Computed values

compound  space group  case  experimental value  theory  remark  result
Mo2SeS3  -  sheet, +1.6% biaxial strain in its plane  -  Stillinger-Weber (force field)  -  lowest optical phonon at the zone centre (negative if imaginary) 134.5 cm⁻¹
Ge3Cl8  P21/c, no. 14  -  -  LDA  -  hole mass (harmonic mean over directions) 1.446 m_e
Ir2Al9  P21/c  -  -  LDA  -  density of states within about 0.4 eV of the Fermi level 0.230 states/eV per atom
δ-TiH2  Fm-3m, no. 225  +2.4% axial strain along [111] at fixed cross-section  -  r2SCAN  -  lowest optical phonon at the zone centre (negative if imaginary) 1012 cm⁻¹
CrCoBaF7  C2/c, no. 15  -  -  PBE+U  -  theoretical gap between filled and empty bands at the mesh's k-points, which can be wider than the band gap (0 if under 0.1 eV) 2.79 eV
SnAl2  P-3m1  -  -  PBE  without LO-TO splitting  highest zone-center phonon 272 cm⁻¹
SnSi2O6  C222  -  -  r2SCAN  -  electron effective mass 0.62 electron masses
BaCaCu2Si2  Pmm2  -  -  PET-MAD-S 1.6 (machine-learned potential)  -  formation energy -0.34 eV per atom
rutile SnO2  P42/mnm, no. 136  under uniaxial strain of -2% in the [001] direction  unstrained SnO2 (rutile, P42/mnm): band gap = 3.7 eV (0 K)  PBEsol  -  theoretical band gap 1.01 eV
CuAu-ordered AlGaAs2  P-4m2, no. 115  -  -  PET-OMat-S (machine-learned potential)  -  shear modulus (Hill average) 39.47 GPa; Young's modulus (Hill average) 97.99 GPa; energy relative to the Pmc21 structure -5.00 meV/atom
CsKH6SnO6  R3, no. 146  ε_biax = +2% in the (0001) plane  -  HSE06@PBE  -  theoretical smallest direct gap 5.484 eV
Co5Fe  Cm, no. 8  shear strain of +5.4% between the [001] and [010] directions  -  EAM (force field)  -  energy relative to the unstrained cell 4.807 meV/atom; shear stress 2.551 GPa
Sn2InCo  P-6m2, no. 187  -  -  LDA  -  formation energy 0.03 eV per atom
Ag2Li  P2/m, no. 10  +1.5% axial strain along [010] at fixed cross-section  -  SevenNet-l3i5 (machine-learned potential)  without LO-TO splitting  highest zone-center phonon 342 cm⁻¹
Al2TeSe  R3m, no. 160  -  -  PBE+D3(BJ)  doubtful  electron effective mass 0.40 electron masses
GeSi2  C2/m  -1.5% biaxial strain in the (001) plane  -  PET-MAD-S 1.6 (machine-learned potential)  -  lowest optical phonon at the zone centre (negative if imaginary) 108.9 cm⁻¹
Ni6MgAlC2  P4/mmm  -  -  LDA  -  density of states within about 0.2 eV of the Fermi level 0.552 states/eV per atom
Sn2Pb3S2Se3  R-3m, no. 166  under biaxial strain of +3% in the (10-10) plane, other dimensions fixed  -  PBE  -  mean distance to the nearest neighbour 3.028 Å; shortest distance from Sn to its first shell of neighbours 2.926 Å; longest distance from Sn to its first shell of neighbours 3.111 Å
WS3  P6/mmm, no. 191  -  -  PBE+D3(BJ)  -  formation energy -0.09 eV per atom
m-HfO2  -  -  -  PBE  -  electron effective mass 1.29 electron masses
Cd2SrAs2  P-3m1, no. 164  -  a = 4.46, c = 7.42 Å  PBE  -  density 5.808 g/cm³; mean distance to the nearest neighbour 2.843 Å; lattice constant a 4.516 Å; lattice constant c 7.484 Å; mean distance from the As site to its 7 nearest neighbours 2.963 Å
AuPd3  Pm-3m, no. 221  lattice fixed to that of Cu3Au  -  LDA  -  lowest optical phonon at the zone centre (negative if imaginary) 196.9 cm⁻¹
Ga2Mn6CN  P4/mmm, no. 123  -2.25% axial strain along [001] at fixed cross-section  -  PBE  -  density of states within about 0.2 eV of the Fermi level 0.736 states/eV per atom; spin polarisation near the Fermi level -38.32 %; largest spin moment on one atom 1.290 μB; energy relative to the unstrained cell 8.298 meV/atom; uniaxial stress, positive in tension -11.32 GPa
TiCuLa2S6  Fm-3m, no. 225  -  -  PBE  -  formation energy -1.28 eV per atom